Computed values

Calculations on WGaInO6 (P-31c) (-1% uniaxial strain parallel to [0001]) with PET-MAD-S 1.6 (machine-learned potential) yield an E(ε) − E(0) of 0.521 meV per atom and a σ (uniaxial, tension positive) of -1.492 GPa.
Calculations on TaAg2LiSe4 (I-4) (-1.5% uniaxial strain parallel to [100]) with PET-OMat-S+D3(BJ) (machine-learned potential) yield an atomic volume of 25.2 Å3/atom.
Calculations on Cr4Al3 (I4/mmm) (-1.6% biaxial strain in the (001) plane) with r2SCAN (remark: doubtful) yield a net magnetic moment μ of 0.16 μB/atom.
Calculations on Al7Ni3Pt2Co2 (P4/mmm) (+2% biaxial (001) strain at constant perpendicular cell length) with r2SCAN yield a density of states N(E) averaged over approximately EF ± 0.4 eV of 0.465 states/eV per atom.
With LDA, we obtain for Ga5InP6 (Pmm2) ([100]–[010] shear strain: +1.5%) a harmonic average of the effective mass of holes over crystal directions of 0.201 m₀.
Calculations on In7GaAs4Bi4 (Pm) with PET-OMat-S (machine-learned potential) yield an atomic volume of 33.9 Å3/atom.
Calculations on Al3RuNi (Cmcm) with OFR2 yield a density of states N(E) averaged over approximately EF ± 0.4 eV of 0.500 states/eV per atom.
With PBEsol, we obtain for InFe2Y2 (Cmmm) a θD^el of 302.6 K.
With r2SCAN, we obtain for Al2In3BSb6 (P3m1) an atomic volume of 30.5 Å3/atom.
Calculations on Ag4Si2TeSe5 (Cm) with r2SCAN yield a theoretical band gap of 0.30 eV.
Calculations on Ba4Ge3O10 (I4/mmm) with rigid-ion Morse (force field) yield a B0 of 146 GPa.
With N12, we obtain for V2GaCl6 (C2/m) a net magnetic moment μ of 0.56 μB/atom.
With HSE06, we obtain for Sr4N4ClF (C2) (remark: doubtful: it includes the strain energy of another functional's geometry) a formation energy per atom of -1.32 eV/atom.
Calculations on Ir2Cu3Al3 (P3m1) (+1% biaxial strain in the (0001) plane) with PET-OMAD-S (machine-learned potential) yield an atomic volume of 14.3 Å3/atom.
Calculations on Al4GaCu5 (P4/mmm) with r2SCAN yield a theoretical band gap of 0.00 eV.
With SCAN+rVV10, we obtain for SrNiF6 (R-3) an atomic volume of 12.8 Å3/atom. When SrNiF6 (R-3m) is measured, the volume is 12.02 Å³/atom (diffraction).
With optPBE-vdW, we obtain for Ti2V2TaSi10 (I4/mmm) a density of states N(E) averaged over approximately EF ± 0.4 eV of 0.526 states/eV per atom.
With SevenNet-0 (machine-learned potential), we obtain for Na3SeO4F (I4/mcm) a Hill shear modulus of 14.40 GPa, a Hill-averaged Young's modulus of 37.40 GPa, an elastic tensor component C11 of 50.34 GPa, an elastic tensor component C12 of 16.60 GPa, an elastic tensor component C13 of 23.26 GPa and an elastic tensor component C33 of 52.14 GPa.
Calculations on TaTiO4 (Cmc21) with r2SCAN yield an atomic volume of 12.4 Å3/atom.
With r2SCAN+rVV10, we obtain for W3S2Te4 (P3m1) a formation energy per atom of -0.29 eV/atom.
With DSH, we obtain for Ca2H3Br (P-3m1) a theoretical band gap of 3.25 eV.
Calculations on SnHg2SiAs4 (I-42m) with PET-MAD-S 1.6 (machine-learned potential) yield a Hill shear modulus of 25.75 GPa, a Hill-averaged Young's modulus of 67.80 GPa, an elastic tensor component C11 of 81.78 GPa, an elastic tensor component C12 of 50.43 GPa, an elastic tensor component C13 of 50.72 GPa and an elastic tensor component C33 of 87.43 GPa.
Calculations on LaNiRuIn2 (P4/nmm) with LAK (remark: doubtful: it includes the strain energy of another functional's geometry) yield a formation energy per atom of -0.26 eV/atom.
Calculations on In2Ga5P7 (R3m) (+4.5% uniaxial strain along [0001]) with HSE06 yield a theoretical band gap of 1.35 eV.